Computed values

compound & space group & system & method & remark & result & lab value \\
\hline
WMoS3Se & P3m1 & - & HSE06+D3(BJ) & - & calculated band gap 1.08 eV & - \\
FeB2 & Pmmn & - & PET-OMat-S (machine-learned potential) & - & average volume per atom 7.6 Å3/atom & FeB2 (P6/mmm): volume = 8.12 Å³/atom (diffraction) \\
VTiC & P4/nmm & - & MACE-MPA-0 (machine-learned potential) & without LO-TO splitting & maximum zone-center phonon frequency (no LO-TO splitting) 620 1/cm & - \\
Co2Ni2GaHg3 & Fmmm & - & r2SCAN & - & electronic density of states near the Fermi level (within about 0.4 eV) 0.599 states/eV per atom; spin polarisation in the vicinity of the Fermi level -25.24 %; highest zone-center phonon frequency of the computed cell 220.4 1/cm; largest local spin magnetic moment μ_spin 1.677 μ_B & - \\
RhIr3Ti2Ta2 & Fmmm & - & MACE-MPA-0 (machine-learned potential) & - & incompressibility 221 GPa & - \\
ZrCs2Cl6 & P-3m1 & uniaxial strain ∥ [1-100]: +1.5%, transverse dimensions constant & PBEsol & - & E(ε) − E(0) 0.575 meV atom⁻¹; σ (uniaxial, tension positive) 0.396 GPa & - \\
LiGeP & P3m1 & - & PBEsol & without LO-TO splitting & maximum zone-center phonon frequency (no LO-TO splitting) 363 1/cm & - \\
SnAg5 & R32 & - & PET-MAD-S 1.6 (machine-learned potential) & - & incompressibility 85 GPa & - \\
C3Si5Ge8 & R3m & - & r2SCAN & - & calculated band gap 0.00 eV & - \\
Zn3CdSe3Te & R3m & - & HISS & - & average electron effective mass 0.14 m_e & - \\
Mg3BeS3Se & R3m & - & revM06 & - & calculated band gap 5.24 eV & - \\
NaPS2 & Cc & - & TASK & - & directionally averaged hole effective mass (harmonic mean) 1.139 m_e & - \\
MoP & P6_3/mmc & - & LDA & - & electronic density of states near the Fermi level (within about 0.2 eV) 0.425 states/eV per atom & - \\
CaSr7As4 & R3m & - & PBEsol & without LO-TO splitting & maximum zone-center phonon frequency (no LO-TO splitting) 181 1/cm & - \\
Ti2N2S & I4/mmm & cell parameters taken from Hf2N2S & PET-OMAD-S (machine-learned potential) & without LO-TO splitting & maximum zone-center phonon frequency (no LO-TO splitting) 491 1/cm & - \\
MgZnTl2F6 & Fm-3m & - & WC & - & average electron effective mass 0.46 m_e & - \\
Ta2NbN3 & P-62c & - & PBEsol+DMFT & - & largest long-lived d-shell local moment in the paramagnetic state 0.083 μ_B; largest equal-time local magnetic moment of any d shell 1.570 μ_B; quasiparticle mass enhancement 1.023 & - \\
Al3AsSb2 & Pmm2 & - & HSEsol & - & average volume per atom 26.6 Å3/atom & - \\
Sr5BaSSe3Te2 & Cm & -2.4% uniaxial deformation along [100] & r2SCAN & - & E(ε) − E(0) 5.091 meV atom⁻¹; σ (uniaxial, tension positive) -2.082 GPa & - \\
WTiN2 & Pmmn & - & HSE06 & doubtful: it includes the strain energy of another functional's geometry & heat of formation -1.04 eV atom⁻¹ & - \\
CuF3 & C2/m & -2.4% (001) biaxial strain, out-of-plane dimension fixed & revM06 & - & largest local spin magnetic moment μ_spin 1.254 μ_B & - \\
TaLu3O7 & C222_1 & cell parameters taken from La3TaO7 & r2SCAN & - & calculated band gap 3.86 eV & - \\
CdMgBa4 & P4/mmm & - & HSE06 & - & lowest zone-centre optic mode frequency (negative when imaginary) 25.10 1/cm & - \\
HfCd6O8 & Fm-3m & cell parameters taken from Ca6HfO8 & HISS & - & calculated band gap 2.31 eV & - \\